DFT results

With hybrid DFT (HSE06), we obtain for 4H-ZnS a calculated band-gap energy of 3.3 eV. Experimentally, it has a band gap of 3.85 eV (4H).

With DFT (r2SCAN), we obtain for Bi2 O6 Sr1 (space group P-31m, no. 162) (at 12 GPa) a volume strain εV of -11.73 %.

With hybrid DFT (HSE06), we obtain for Ag2 Ir1 Ti1 (space group P4/mmm, no. 123) a calculated band-gap energy of 0.0 eV.

Calculations on CdHgZn2Se4 (space group P-42m) with SG4 yield a hole conductivity effective mass (directional harmonic mean) of 0.095 m_0.

With DFT-PBEsol, we obtain for Rb3TaS2Se2 (space group Fmm2) a static dielectric constant ε0 of 7.

With DFT (LDA), we obtain for InBiCl6 (space group P312) an atomic volume of 27 Å^3/atom.

Calculations on Al1 Ga1 O3 (space group P21/m, no. 11) (on the lattice of ScAlO3) with r²SCANh yield a calculated band-gap energy of 4.1 eV. When Al1 Ga1 O3 (alloy, R-3c) is measured, the band gap is 6.45 eV (film, XPS energy-loss onset).

Calculations on Ba2 O4 Pb1 Sr1 (space group P4/mmm, no. 123) with DFT-PBEsol yield a hole conductivity effective mass (directional harmonic mean) of 0.201 m_0, an isotropic shear modulus μ (Hill approximation) of 42.59 GPa, a modulus of elasticity (Hill average) of 109.7 GPa, a maximum zone-centre vibrational frequency of the computational cell of 272.9 cm-1, an isotropic Poisson ratio (VRH) of 0.288 and a longitudinal wave velocity of the polycrystalline aggregate of 4.535 km s⁻¹.

With DSH, we obtain for Na2 Rb2 Se1 Te1 (space group P4mm, no. 99) (on the lattice of Cs2Na2SeTe) a calculated Eg (direct) of 3.351 eV.

With hybrid DFT (HSE06), we obtain for Cu2 Pt1 (space group C2/m, no. 12) an atomic volume of 13 Å^3/atom.

With hybrid DFT (HSE06), we obtain for Ga1 O6 Sc1 W1 (space group P-31c, no. 163) a calculated band-gap energy of 3.7 eV.

Calculations on Ti2RhZn (space group Fm-3m) with optPBE-vdW yield an atomic volume of 15 Å^3/atom.

With DFT (r2SCAN), we obtain for As1 I2 O4 Pb2 Sb1 (space group Amm2, no. 38) an average electronic part of the relative permittivity of 6.155 and an orientationally averaged refractive index in the long-wavelength limit of 2.481.

With PET-OMat-S (machine-learned potential), we obtain for Cd1 P1 Rb1 (space group P-6m2, no. 187) a ΔHf of -0.3 eV/atom.

Calculations on Be2 Hg1 S4 Zn1 (space group P-42m, no. 111) (-1% biaxial strain in the (001) plane) with DFT-PBEsol yield a total energy per atom referenced to zero strain of 1.166 meV/atom and a ⟨σ∥⟩ (tension positive) of -1.059 GPa.

With HISS, we obtain for S1 Sb4 Se4 Te1 (space group P2/m, no. 10) (-0.5% biaxial strain in the (001) plane) a calculated band-gap energy of 0.6 eV.